Simulation summary

PBE gives BaLiAgGeSe4 in I-4 a hole mass (harmonic mean over directions) of 0.569 m_e.
SevenNet-0 (machine-learned potential) predicts that a neutral rhenium antisite on the ruthenium site (ReRu) in ReRu in R-3m (32-site supercell, μ_Re at the Re-rich limit) has a formation energy of -0.14 eV.
PBEsol gives the (11-20) facet of Hg5S3Se2 in R3m (4.2 Å thin film) a surface energy of 0.15 J/m².
optB86b-vdW predicts that a neutral zirconium vacancy (VZr) in ZrTaC2 in R-3m (28 atoms per supercell) has a density of states within about 0.4 eV of the Fermi level of 0.227 states/eV per atom.
PBEsol predicts that RuCuAl4 in R-3m has a volume of 16.2 Å³ per atom.
LDA gives the (001) facet of lanthanum yttrium oxide in C2/m (22.9 Å thin film) a mean distance to the nearest neighbour of 2.252 Å, a distance between the film's outermost nuclei of 21.74 Å and a shortest distance between two atoms of 2.194 Å.
PBE0@PBE predicts that an atomically thin sheet of SnBiSbS4 in R3m (2L) (remark: doubtful) has an electron affinity of 4.86 eV.
r2SCAN+rVV10 gives the (100) facet of anti-K2NiF4-type Ca4P2O (9.0 Å thin film) an ionization potential of 3.06 eV.
PBEsol gives the (11-20) facet of In2NP in P3m1 (5.7 Å thin film) a surface energy of 0.65 J/m².
PBE predicts that LuTaS2Se2 in Pm (remark: doubtful: it includes the strain energy of another functional's geometry) has a formation energy of -1.27 eV per atom.
rVV10 predicts that a neutral tungsten antisite on the tellurium site (WTe) in W2Se3Te in Cm (24-atom supercell, elemental reference states) has a formation energy of 4.46 eV.
RPBE predicts that a nickel dopant on a silicon site (NiSi) (site 1 of 2) in BaSrSi4 in P-3m1 (1 of 16 replaced) (remark: doubtful: it includes the strain energy of another functional's geometry) has a substitution energy of -0.92 eV.
HSE06 predicts that a tellurium dopant on a bromine site (TeBr) in trisodium oxybromide in Pm-3m (1 of 8 replaced) has a computed widest gap near the Fermi level of 2.599 eV, a computed gap between filled and empty levels of 0.369 eV, a net spin moment of the cell of 1 μB and a largest spin moment on one atom of 0.250 μB.
PBE gives the (11-20) facet of Cd2SeTe in P3m1 (6.7 Å thin film) an ionization potential of 5.58 eV.
PBE0@PBE gives BiSb3Se2Te4 in Cm (remark: doubtful: the step to a band edge, which was taken from another method's bands, may not hold here) a computed smallest direct gap of 0.267 eV.
PBE gives the (100) facet of RhCuAl4 in I422 (12.0 Å thin film) a density of states within about 0.2 eV of the Fermi level of 0.428 states/eV per atom.
PBEsol predicts that TiSnSe4O12 in P-1 has a density of 4.309 g/cm³, a mean distance to the nearest neighbour of 1.751 Å, a lattice constant a of 4.807 Å, a lattice constant b of 6.721 Å, a lattice constant c of 8.528 Å and a mean distance from Sn to its 6 nearest neighbours of 2.067 Å.
Experimentally, CsICl2 (R-3m) has a formation enthalpy of -511 kJ/mol (powder, reaction calorimetry with aqueous silver nitrate). MACE-MPA-0 (machine-learned potential) predicts that CsICl2 in R-3m has a formation energy of -1.28 eV per atom.
PBE+D3(BJ) gives an arsenic dopant on a sulfur site (AsS) (next to 3 W) in MoWS4 in P-6m2 (1 of 16 replaced) a substitution energy of 2.16 eV.
PBE+D3(BJ) gives SnGeSe4 in P-3m1 a density of states within about 0.4 eV of the Fermi level of 0.271 states/eV per atom.
PBEsol gives Nowotny–Juza lithium zinc arsenide a birefringence (extraordinary less ordinary index) of 0.000.
r2SCAN gives an indium dopant on a molybdenum site (InMo) (next to 6 Se) in Mo2SSe3 in P3m1 (12.5% In doping, -0.75% biaxial strain in the (0001) plane) (remark: doubtful: the moment doesn't fit the electron count, so bands are partly filled on this k-mesh) a net spin moment of the cell of 2 μB and a largest spin moment on one atom of 0.466 μB.
PBE predicts that the (100) facet of CoNi2Si6 in I4/mmm (3.8 Å thin film) has a density of states within about 0.2 eV of the Fermi level of 0.504 states/eV per atom.
PBEsol gives the (11-20) surface of AlB2-type LuB2 in P6/mmm (6.4 Å film) (remark: doubtful) a density of states within about 0.2 eV of the Fermi level of 0.517 states/eV per atom.